Zn8Bi3Sb13 (P1) by r2SCAN+rVV10 → computed band gap E_g 0.87 eV
cadmium diphosphide (Pna21) by r2SCANh → computed band gap E_g 2.12 eV; vs measured: CdP2 (P43212): band gap = 2.02 eV (single crystal, 293 K)